DFT results

## cubic IrFe4Ti in F-43m, #216, spins parallel
GGA-PBEsol results
lattice parameter along the a axis: 6.581 Å
volumetric mass density: 10.80 g/cm^3
mean nearest-neighbour distance: 2.458 Å

## monoclinic manganese(II) carbonate in P2/c, #13, spins parallel
GGA-PBEsol results
lattice parameter along the a axis: 3.787 Å
b: 4.775 Å
c-axis length: 6.035 Å
volumetric mass density: 3.639 g/cm^3
mean nearest-neighbour distance: 1.461 Å
observed: MnCO3 (rhombohedral, R-3c): density 3.7 g/cm³ (single crystal)

## C2H12B2N2 in P21/c
HSE06+D3 results
lattice parameter along the a axis: 4.483 Å
b: 6.693 Å
c-axis length: 9.674 Å
volumetric mass density: 1.097 g/cm^3
mean nearest-neighbour distance: 1.111 Å
β angle of the conventional unit cell: 116.6 °
observed: a = 4.576, b = 6.811 Å (single crystal, 100 K, single-crystal diffraction, on the paper's own axes)

## KRuO3 in P21/c, -0.5% biaxial strain in the (001) plane
HSE results
lattice parameter along the a axis: 7.229 Å
b: 5.420 Å
c-axis length: 11.58 Å
volumetric mass density: 3.118 g/cm^3
mean nearest-neighbour distance: 1.956 Å
smallest first-neighbour distance of oxygen: 1.714 Å

## rhombohedral CuRbF6 in R-3, #148
HSE results
remark: doubtful: two programs disagree under PBEsol
lattice parameter along the a axis: 7.702 Å
average distance from the Rb site to its 12 nearest neighbors: 3.077 Å

## rhombohedral MoTiCN in R3m, #160, at 6 GPa
r²SCAN results
lattice parameter along the a axis: 3.016 Å
c-axis length: 15.00 Å
volumetric mass density: 7.159 g/cm^3
mean nearest-neighbour distance: 2.111 Å
smallest first-neighbour distance of carbon: 2.096 Å
longest C bond length in the first coordination shell: 2.116 Å

## tetragonal Ga4Zn2ZrHf in I4/mmm, #139, +0.5% biaxial strain in the (110) plane
r²SCAN results
lattice parameter along the a axis: 5.736 Å
c-axis length: 7.992 Å
volumetric mass density: 8.580 g/cm^3
mean nearest-neighbour distance: 2.841 Å
smallest first-neighbour distance of hafnium: 2.841 Å
longest Hf bond length in the first coordination shell: 2.868 Å

## tetragonal Ni4Y2MgSi3 in P-4m2, #115, +1% biaxial strain in the (110) plane
r²SCAN results
lattice parameter along the a axis: 3.991 Å
c-axis length: 9.747 Å
volumetric mass density: 5.577 g/cm^3
mean nearest-neighbour distance: 2.464 Å
smallest first-neighbour distance of magnesium: 2.437 Å
longest Mg bond length in the first coordination shell: 2.437 Å